formula, space group, system, functional, remark, magnetization M [μB/atom], measured
rokühnite (H4FeO2Cl2), -, -, PBEsol+U, -, 0.44, "saturation moment per atom = 0.4722 μB (in a saturating field, 4 K, static-field magnetization)"
Cs2NaMnF6, C2/m, -, PBE+U, -, 0.40, -
TiN, "I4/mmm, no. 139", -, DFT-PBE, -, 0.08, -
LiCoO2, P4/mmm, -, DFT-HSE06, -, 1.00, -
Bi2RuFeO6, R3, +2% biaxial strain in the (0001) plane, DFT-PBEsol, -, 0.38, -
Fe6Co5Mn, Pmmm, -, DFT-PBEsol, -, 2.18, -
FeAs, P63/mmc, on the lattice of FeSb, DFT-r2SCAN, -, 1.50, -
Cs2AgV3F12, "R-3m, no. 166", -, DFT-r2SCAN, -, 0.33, -
Sr2MnCoO6, P4/mmm, -, DFT-PBE, -, 0.52, -
Ca2TiMoO6, "I4/m, no. 87", on the lattice of Sr2TiMoO6, DFT-PBE, doubtful, 0.06, -
TiSn, "P63mc, no. 186", -, DFT-PBE, -, 0.42, -
CsCl-type CoFe, -, -, DFT-PBE, -, 2.25, "saturation moment per atom = 2.5 μB (ordered CsCl type, 298 K, atomically ordered, approximate value)"
CaCr2O4, "Imma, no. 74", -, DFT-PBEsol, -, 0.00, -
BaTi3O6, "P4/mmm, no. 123", -, DFT-PBEsol, -, 0.17, -
SrMnCoAs2, I-4m2, -, DFT (LDA), -, 0.16, -
ZrVS4, P-6m2, +1% biaxial strain in the (0001) plane, DFT-r2SCAN, -, 0.17, -